Computed values

Ca2NiCuH6 [Fm-3m]; r²SCAN; shear modulus: 53 GPa; Young's modulus: 134 GPa
Y2Al3Ge [R-3m]; r²SCAN; formation energy: -0.58 eV/atom
Ta2NbRh [Fm-3m]; r2SCAN, from the optical spectrum; plasma energy of the free electrons: 3.92 eV
LaBiTh2O4 [P4/mmm], temperature: 300; Boltzmann equation in r2SCAN; mean lattice thermal conductivity at 300 K by the Boltzmann equation in r2SCAN: 6.57 W/(m K); lattice thermal conductivity in r2SCAN at 300 K in the worst direction: 3.16 W/(m K); ratio of the lattice thermal conductivity in r2SCAN at 300 K in the best direction to that in the worst: 2.6; mean width of the phonons, as a share of their frequency, in r2SCAN at 300 K: 1.8 %; share of the lattice thermal conductivity that is tunnelling between modes at 300 K by the Boltzmann equation in r2SCAN: 2.38 %
PaFeSb [F-43m]; r²SCAN; density: 10.63 g/cm³; energy above competing phases: 91 meV/atom; cohesive energy: 4.85 eV/atom
Al2Ti2SnGeSiO13 [P3]; r²SCAN; magnetic moment: 0.00 μB/atom
Sc5GaS4 [I4/m]; r²SCAN; phonon-limited resistivity at 300 K along the best direction in r2SCAN, with any correction for spin-orbit coupling: 23.67 μΩ cm
FeMoO3 [R-3]; r2SCANh; computed band gap: 1.30 eV
kotulskite (PdTe) [P63/mmc]; r²SCAN; phonon-limited resistivity at 300 K along the best direction in r2SCAN: 22.32 μΩ cm; ratio of the highest to the lowest resistivity by direction in r2SCAN: 1.56; phonon-limited resistivity at 77 K by Ziman's formula in r2SCAN: 6.20 μΩ cm; rise of the phonon-limited resistivity with temperature at 300 K in r2SCAN: 0.343 % per K; Drude lifetime of the electrons at 300 K in r2SCAN: 5.1 fs; plasma energy in r2SCAN: 5.71 eV
TaFeCo4 [P3m1]; r²SCAN; shear modulus: 79 GPa; Young's modulus: 210 GPa
Pt2SnS6 [P-3m1], temperature: 300; r2SCAN+rVV10; lattice thermal conductivity along c at 300 K by the Boltzmann equation in r2SCAN: 0.96 W/(m K)
CdSbP [P4_122], temperature: 600, bands: hse06, carriers: electrons, doping: 19; strained cells' stresses (r2SCAN); longitudinal modulus, as AMSET was given it: 71 GPa
MnFe3O5 [Cmcm]; r2SCAN+U; volume: 10.2 Å³/atom
HgZnI4(100) surface [I4_1cd]; r²SCAN; surface energy: 0.09 J/m2
Sr3AgHBrF3 [Imm2]; HSEsol; computed band gap: 1.45 eV
La3IrBe3B2 [P-62m]; r²SCAN; formation energy: -0.16 eV/atom
ScGaO3(01-12) surface [R-3]; r²SCAN; surface energy: 1.34 J/m2
Cu2Se(100) surface [P2_1/c]; r2SCAN+rVV10; surface energy: 0.21 J/m2
RbCuO2 [Pmmm]; r2SCAN+U; volume: 15.7 Å³/atom [experimental value: RbCuO2 (Cmcm): volume 19.50 Å³/atom (diffraction)]
Cs2CuVTe3S [P-1]; HSE06; computed band gap: 1.57 eV
CaRhIn4 [Pmma]; r²SCAN; formation energy: -0.52 eV/atom
Ti4Zn2N [Fd-3m]; r²SCAN; volume: 13.8 Å³/atom
Sc2Ta2C3N [R-3m]; r²SCAN; shear modulus: 198 GPa; Young's modulus: 473 GPa
Pd5ZnS [P4/mmm]; r²SCAN; ratio of the second-greatest to the greatest of the three principal plasma energies: 0.83; share of sunlight that a flat surface absorbs: 37 %; transmittance of daylight through a film 10 nm thick: 22 %; plasmonic quality −ε1/ε2 at 633 nm: 0.42; reflectance at 633 nm: 64 %; contrast of the reflectance between polarisations at 633 nm: 8 points